First-principles data

compound  symmetry  system  theory  result  experiment
KCaSn<sub>2</sub>O<sub>6</sub>  Cmmm, No. 65  lattice fixed to that of KCaNb<sub>2</sub>O<sub>6</sub>  r²SCAN  average nearest-neighbor distance 2.125 Å; mean distance between the tin site and the 6 closest atoms 2.016 Å  -
Mg<sub>2</sub>PbSnSe<sub>4</sub>  P2/m, No. 10  lattice fixed to that of Mg<sub>2</sub>PbSnS<sub>4</sub>  M06-SX  theoretical E<sub>g</sub> (direct) 0.806 eV  -
36H-carborundum  P3m1, No. 156  (0001) biaxial strain, ε = -2.25%  CHGNet 0.3.0 (machine-learned potential)  V/N 10 Å³/atom  unstrained SiC (P3m1): volume = 10.33 Å³/atom (diffraction)
HfV<sub>2</sub>In  P4/mmm, No. 123  lattice fixed to that of HfZr<sub>2</sub>In  GGA-PBEsol  C<sub>13</sub> 28.14 GPa; C<sub>33</sub> 60.48 GPa; C<sub>44</sub> 34.23 GPa; largest local magnetic moment (spin contribution) 1.274 Bohr magnetons; Poisson's ratio (Voigt–Reuss–Hill average) 0.156; longitudinal sound velocity v<sub>l</sub> (polycrystalline) 2.648 km s⁻¹  -
C<sub>6</sub>Cl<sub>2</sub>N<sub>4</sub>S<sub>2</sub>  P2<sub>1</sub>/c, No. 14  under an applied pressure of 2 GPa  r²SCAN+D3(BJ)-ATM  V/N 14 Å³/atom  C6Cl2N4S2 (P21/c) at ambient pressure: volume = 15.53 Å³/atom (293 K, diffraction)
Al<sub>2</sub>Co<sub>5</sub>Ni  I4/mmm, No. 139  -  PET-OMat-S (machine-learned potential)  C<sub>44</sub> 102.2 GPa; Poisson's ratio (Voigt–Reuss–Hill average) 0.381; longitudinal sound velocity v<sub>l</sub> (polycrystalline) 5.559 km s⁻¹; transverse sound velocity v<sub>t</sub> of the polycrystalline aggregate 2.438 km s⁻¹; elastic Debye temperature θ<sub>D</sub> 364.4 K  -
C28H15N5  P-1  at 1 GPa  rVV10  N(E) within ~0.4 eV of E<sub>F</sub> 0.099 states/eV per atom  -
HfTa<sub>2</sub>Ir<sub>3</sub>Zn<sub>6</sub>  Cmm2, No. 35  -  HSE  theoretical band-gap energy 0.0 eV  -